DFT results

At the HSE12 level, a (11$\bar{2}$0) slab of trigonal TiNbNi$_2$Zn$_2$ intermetallic (space group P$\bar{3}$m1, trigonal) (8.5 Å film) shows a work function of 4.75 eV.

At the DFT (r2SCAN) level, the (100) surface of Zr2VSi2 (space group P4/mbm) (9.9 Å film) shows a work function of 3.64 eV.

At the optB88-vdW level, a (010) slab of monoclinic FeIr$_4$Rh$_3$ intermetallic (space group C2/m, monoclinic) (6.7 Å film) shows a work function of 4.57 eV.

At the DFT (r2SCAN) level, rhombohedral ordered W$_{0.6}$Mo$_{0.4}$ (0001) (space group R$\bar{3}$m, rhombohedral) (9.1 Å film) shows a work function of 4.06 eV.

According to EV93, the (110) surface of BaY2Ag3 (space group P4/mmm) (5.2 Å film) has a work function of 2.36 eV.

According to r²SCAN+SOC, monoclinic titanium molybdenum nitride Ti$_3$MoN$_2$ (100) (space group C2/m, monoclinic) (8.5 Å film) has a work function of 3.29 eV.

According to DFT (PBEsol), a (0001) slab of rhombohedral Mg$_4$Pt$_2$Ag intermetallic (space group R$\bar{3}$m, rhombohedral) (14.2 Å film) has a work function of 3.24 eV.

At the DFT (PBEsol) level, a (110) slab of tetragonal W$_5$Mo intermetallic (space group P4/mmm, tetragonal) (8.9 Å film) shows a work function of 4.92 eV.

At the DFT (r2SCAN) level, a (100) slab of tetragonal Zr$_2$Co$_2$Au intermetallic (space group P4/mbm, tetragonal) (3.4 Å film) shows a work function of 3.87 eV.

According to DFT (PBEsol), the (001) surface of ZrTiSi (space group I4/mmm) (7.3 Å film) has a work function of 3.29 eV.

At the DFT (PBEsol) level, monoclinic zirconium palladium germanide ZrPdGe (010) (space group P2$_1$/m, monoclinic) (5.9 Å film) shows a work function of 4.27 eV.

According to DFT (r2SCAN), a (001) slab of monoclinic Eu$_5$Pd$_2$ intermetallic (space group C2/c, monoclinic) (7.6 Å film) has a work function of 2.77 eV.

At the hybrid DFT (HSE06) level, orthorhombic hafnium niobium iridium oxide HfNb$_2$IrO$_8$ (100) (space group Cmmm, orthorhombic) (10.2 Å film) shows a work function of 5.85 eV.

According to r²SCAN+SOC, the (100) surface of BaCuSi (space group P4/nmm) (4.2 Å film) has a work function of 3.39 eV.

According to rev-vdW-DF2, a (110) slab of orthorhombic Sc$_2$PdCuAl$_4$ intermetallic (space group Amm2, orthorhombic) (8.8 Å film) has a work function of 4.37 eV.

According to hybrid DFT (HSE06), a (100) slab of monoclinic MnAu$_6$Ag$_2$ intermetallic (space group C2/m, monoclinic) (8.6 Å film) has a work function of 4.57 eV.

According to DFT (PBEsol), a (110) slab of tetragonal Zr$_2$TiCu intermetallic (space group P4/mmm, tetragonal) (8.7 Å film) has a work function of 3.94 eV.

At the hybrid DFT (HSE06) level, a (100) slab of tetragonal Co$_2$PtNi intermetallic (space group I4/mmm, tetragonal) (5.4 Å film) (remark: doubtful: the cells may be in different spin or electronic states, so their differences needn't come from the stated change) shows a work function of 4.48 eV.

At the DFT-LDA level, a film, in (110) orientation, of Y$_5$RuCu$_4$ intermetallic (about 7 Å thick, with Pd for the outermost Cu) shows a work function of 3.16 eV.

Measurements on TaSe2 (P63/mmc) find a work function of 5.5 eV (film, 4 layers, in-situ ultraviolet photoemission). According to optB88-vdW, a nanosheet of rhombohedral tantalum selenide TaSe$_2$ (space group R$\bar{3}$m, rhombohedral) (4 layers) has a work function of 4.98 eV.

At the vdW-DF2 level, monoclinic chromium phosphide CrP$_4$ (001) (space group C2/c, monoclinic) (5.3 Å film) shows a work function of 5.34 eV.

According to hybrid DFT (HSE06), cubic ruthenium palladium phosphide RuPdP (110) (space group F$\bar{4}$3m, cubic) (5.9 Å film) has a work function of 5.04 eV.

According to hybrid DFT (HSE06), a (001) slab of orthorhombic IrAl$_3$ intermetallic (space group Cmcm, orthorhombic) (12.7 Å film) has a work function of 4.32 eV.

According to SOGGA, a (100) slab of tetragonal YTiIr$_2$Al intermetallic (space group I$\bar{4}$m2, tetragonal) (4.0 Å film) has a work function of 3.86 eV.

According to HSE12s, a (001) slab of orthorhombic PtPd$_2$Cu intermetallic (space group Cmcm, orthorhombic) (7.6 Å film) has a work function of 5.23 eV.

At the r²SCAN+D3(BJ) level, a (110) slab of tetragonal Mg$_4$NbRh$_5$ intermetallic (space group P4/mmm, tetragonal) (8.8 Å film) shows a work function of 4.37 eV.

At the DFT (PBEsol) level, the (101) surface of TaNb4Ga3 (space group I4/mcm) (6.8 Å film) shows a work function of 3.96 eV.

At the DFT-LDA level, a (110) slab of tetragonal IrNi$_4$Zn$_5$ intermetallic (space group P4/mmm, tetragonal) (8.3 Å film) shows a work function of 4.80 eV.

At the DFT (r2SCAN) level, the (110) surface of Ti4WRu3 (space group P4/mmm) (4.3 Å film) shows a work function of 4.13 eV.

At the DFT (PBEsol) level, the (110) surface of Y3PdAg2 (space group P4/mmm) (10.0 Å film) shows a work function of 3.31 eV.

In experiments on Y2C (R-3m), the work function is 2.9 eV (polycrystal, photoelectron spectroscopy). At the DFT (r2SCAN) level, Y$_2$C electride (10$\bar{1}$1) (space group R$\bar{3}$m, rhombohedral) (9.1 Å film) shows a work function of 2.88 eV.

At the DFT (PBEsol) level, monoclinic ordered In$_{0.6}$Al$_{0.4}$P (010) (space group C2/m, monoclinic) (5.6 Å film) shows a work function of 4.59 eV.